Simulation summary

## RbCuMnS2 (I-4m2), ε_biax = +1% in the (100) plane
GGA-PBEsol results
electron band mass: 0.87 mₑ

## AgCuAuSn (F-43m)
r²SCAN results
remark: doubtful
DOS near EF (about ±0.2 eV): 0.223 states/eV per atom

## Mg3Cd3Sb4 (P-42m), at 1.5 GPa
GGA-PBE results
V/N: 30 Å³ per atom

## TaSi2CGe2 (P3m1)
PET-OMat-S (machine-learned potential) results
enthalpy of formation: 0.3 eV per atom

## Sn2HfTiO6 (I4mm), at 12 GPa
GGA-PBEsol results
cell length a: 5.492 angstrom
c-axis lattice parameter: 8.089 angstrom
D_calc: 7.620 g cm⁻³
nearest-neighbor distance averaged over all atoms: 1.991 angstrom
minimum first-shell coordination distance d_min of O: 1.798 angstrom
longest O bond length in the first coordination shell: 2.033 angstrom

## TaSnS4 (P-6m2)
rev-vdW-DF2 results
enthalpy of formation: -0.7 eV per atom

## CaCl2 (Fm-3m)
SevenNet-l3i5+D3(BJ) (machine-learned potential) results
V/N: 25 Å³ per atom
experiment: CaCl2 (Pnnm): volume 28.09 Å³/atom (diffraction)

## MgCdO2 (P4/nmm)
HSE06@PBE results
calculated energy band gap: 2.0 eV